At the DFT-PBEsol level, BaCa₂NP [#123] (on the lattice of SrCa2NP) shows a density of states within about 0.2 eV of the Fermi energy of 0.181 states/eV per atom.
According to HSE06+D3, TiS₃ (titanium trisulfide) [#11] (+5.4% shear strain between [100] and [010]) has a calculated bandgap of 0.9 eV. Measurements on unstrained TiS3 (P21/m) find a band gap of 1.3 eV.
According to DFT-PBEsol, K₄PtP₂ [#166] has a V/N of 33 Å^3/atom.
At the PET-OMat-S+D3(BJ) (machine-learned potential) level, Cd2Zn2SeTe3 [Amm2] shows a formation energy of -0.4 eV/atom.
According to BEEF-vdW, La₄ZnAg₂In [#166] has a V/N of 29 Å^3/atom.
At the DFT-PBEsol level, CrZn₁₂ [#204] (remark: not the ground state) shows a magnetic moment of 0.2 μB/atom.
According to DFT-r2SCAN, Mg4Ag2Au4InGa [P2/m] has a calculated bandgap of 0.0 eV.
At the BEEF-vdW level, Sr₂RuCuZn₆ [#12] (remark: doubtful: it includes the strain energy of another functional's geometry) shows a formation energy of -0.1 eV/atom.
At the DFT-PBEsol level, calcium ferrite-type CaAl₂O₄ (-3% biaxial strain in the (001) plane) shows a V/N of 9 Å^3/atom. In experiments on unstrained CaAl2O4 (P21/c), the volume is 12.73 Å³/atom (diffraction).
According to PBEsol+D3(BJ), anorpiment (As2S3) [P-1] (at 0.5 GPa) (remark: doubtful: it relaxed to a cell whose proportions differ from the given one's by over 8%) has a V/N of 21 Å^3/atom. Experimentally, As2S3 (P-1) at ambient pressure has a volume of 24.42 Å³/atom (diffraction).
According to DFT-r2SCAN, Lu2Cu2SrPbS6 [Amm2] has a calculated bandgap of 1.9 eV.
At the DFT-PBEsol level, V₆Ga₂C [#139] shows a unit-cell edge length a of 5.738 angstrom, a length of lattice vector c of 6.895 angstrom, a volumetric mass density of 6.687 g/cm3 and an average nearest-neighbor distance ⟨dNN⟩ of 2.147 angstrom.
According to SevenNet-0 (machine-learned potential), K₃SiTe₃ [#12] has a V/N of 39 Å^3/atom. In the lab, K3SiTe3 (C2/m) shows a volume of 37.13 Å³/atom (diffraction).
According to rev-vdW-DF2, MoOBr₂ (molybdenum oxydibromide) [#12] has a V/N of 22 Å^3/atom.
At the AM05 level, CsAlSe2 [C2/c] shows a directionally averaged hole effective mass (harmonic mean) of 1.534 m_0.
According to EV93, AuAlSnSe4 [I-4] (remark: doubtful) has a directionally averaged hole effective mass (harmonic mean) of 0.736 m_0.
According to revTPSS, RuPt₃ [#129] (at 2.5 GPa) has a density of states within about 0.2 eV of the Fermi energy of 1.282 states/eV per atom.
At the PET-OMat-S (machine-learned potential) level, Ta₂Ir₁₂AlGa [#139] (remark: without LO-TO splitting) shows a top zone-centre optical mode of 264 cm-1.
According to DFT-PBEsol, CsRbNiH4 [I-4m2] has a calculated smallest direct gap of 1.372 eV.
At the DFT-r2SCAN level, InVO₄ (indium vanadate) [#88] (+1.5% shear strain between [100] and [001]) shows an electron effective mass m* of 1.15 m_0.
At the DFT-PBEsol level, Co₄Ga₃Pb [#123] shows a V/N of 13 Å^3/atom.
According to DFT (LDA), CuSbF₆ (copper(I) hexafluoroantimonate) [#225] has a formation energy of -2.2 eV/atom.
At the DFT-PBEsol level, Co₂S₃ (cobalt(III) sulfide) [#167] shows a volumetric mass density of 5.271 g/cm3, an average nearest-neighbor distance ⟨dNN⟩ of 2.193 angstrom, a unit-cell edge length a of 5.617 angstrom, a length of lattice vector c of 14.81 angstrom and an average nearest-neighbor distance at the 6-coordinate Co site of 2.228 angstrom. Measurements on Co2S3 (cubic) find a density of 4.8 g/cm³ (298 K).
At the rVV10 level, C7H6BrN3O4S2 [P1] (remark: doubtful: the cell isn't fully relaxed) shows a V/N of 11 Å^3/atom.
At the DFT-PBEsol level, alpha′-CoFe (+1.5% biaxial strain in the (110) plane) shows a magnetic moment of 2.2 μB/atom. When unstrained CoFe (Pm-3m) is measured, the saturation moment per atom is 2.42 μB (ordered alloy).
At the DFT-PBEsol level, WAs₂ (tungsten diarsenide) [#36] (-1.5% uniaxial strain along [001], other dimensions held) shows a density of states within about 0.2 eV of the Fermi energy of 0.210 states/eV per atom, an E_strained − E_unstrained of 3.226 meV atom⁻¹ and a σ (uniaxial, tension positive) of -4.091 GPa.
According to PET-OMat-S (machine-learned potential), Ti4Mn3Fe [P4/mmm] has a C44 of 46.91 GPa, a ν (Hill average) of 0.329, a polycrystalline longitudinal sound velocity of 6.137 km s⁻¹, a speed of sound (shear waves, polycrystal) of 3.098 km s⁻¹ and a Debye characteristic temperature from elastic data of 437.4 K.
At the DFT-PBEsol level, CaBiTe₂Br [#12] shows a formation energy of -1.0 eV/atom.
At the DFT-r2SCAN level, MgCuSe₂ [#187] shows a V/N of 22 Å^3/atom.
At the PET-OMat-S (machine-learned potential) level, MgMn₂O₃ [#12] shows a V/N of 11 Å^3/atom.
According to DFT (LDA), YCuCoP2 [I-4m2] has a V/N of 14 Å^3/atom.
According to r2SCAN0, Sr₆CSeCl₆ [#123] has a calculated smallest direct gap of 0.629 eV.